compound & space group & case & experiment & functional & result \\
\hline
trigonal Ca$_{2}$HfN$_{2}$H & P$\bar{3}$m1, no. 164 & - & - & DFT (r2SCAN) & net magnetic moment μ 0.00 μB per atom \\
Li4Mg2ON2 & P-3m1 & - & - & DFT (r2SCAN) & formation enthalpy -1.14 eV atom⁻¹ \\
monoclinic Al$_{3}$PS$_{3}$ & Cm, no. 8 & - & - & hybrid DFT (HSE06) & calculated energy band gap 2.69 eV \\
NaAl6Ge & Cmcm & - & - & r2SCAN+rVV10 & formation enthalpy -0.06 eV atom⁻¹ \\
tetragonal TlPo$_{2}$ & I4/mmm, no. 139 & - & - & r2SCAN+rVV10, for the best-conducting or the mean polarisation & energy ħω_pl of the lowest plasma resonance (highest-conductivity or mean polarisation) 2.76 eV \\
Ag2WSe4 & I-42m & - & - & rev-vdW-DF2 & formation enthalpy -0.16 eV atom⁻¹ \\
NaGaTe₂ & I4/mcm, no. 140 & - & - & r2SCAN+rVV10 & formation enthalpy -0.71 eV atom⁻¹ \\
orthorhombic Rb$_{2}$Ni$_{3}$Se$_{4}$ & Fmmm, no. 69 & - & - & r2SCAN+rVV10 & electron effective mass m* 1.05 m0 \\
rhombohedral Na$_{3}$AlF$_{6}$ & R3, no. 146 & - & - & at 0 K, r2SCAN & maximum r$_{ij}$^S 2.22 pm/V; maximum clamped electro-optic figure of merit n³r 5.4 pm/V; max. n³r^S/ε (ε parallel to the field) 0.68 pm/V \\
KNaTa2O6 & R3m & - & - & hybrid DFT (HSE06) & calculated minimum direct band gap 3.75 eV \\
orthorhombic ZrP$_{2}$ & Pnma, no. 62 & - & density = 5.098 g/cm³ (X-ray) & r2SCAN+rVV10 & mass density 5.07 g/cm^3; decomposition energy ΔE$_{d}$ (compound minus competing phases) -65 meV/atom; cohesive energy 5.47 eV atom⁻¹; electronic density of states at the Fermi level N(E$_{F}$) 0.13 per eV per atom \\
Tl2SrCl4 & I4/mmm & gap: HSE06, wavelength: 589, thickness: 500 & - & r2SCAN+rVV10 with independent particles and HSE06's gap, at 589 nm & real part of the refractive index at 589 nm (provided the direct gap exceeds the photon energy) 2.06; Δn at 589 nm (for hν < direct E$_{g}$) 0.024 \\
tetragonal LiSrH$_{2}$I & P4mm, no. 99 & - & - & DFT (r2SCAN) & volume per atom 22.2 Å³/atom \\
Ag2Se & P4/nmm & - & Ag2Se (P212121): band gap = 0.2 eV (polycrystal) & hybrid DFT (HSE06) & calculated energy band gap 1.70 eV \\
Chevrel phase HoMo$_{6}$Se$_{8}$ & - & - & - & r2SCAN+rVV10, from the Fermi surface & average plasma frequency 1.32 eV \\
rhombohedral CoBe$_{3}$Zn$_{2}$ & R$\bar{3}$m, no. 166 & - & - & phonons alone in PBEsol, at 300 K & electronic mean free path ℓ at T = 300 K 13.0 nm \\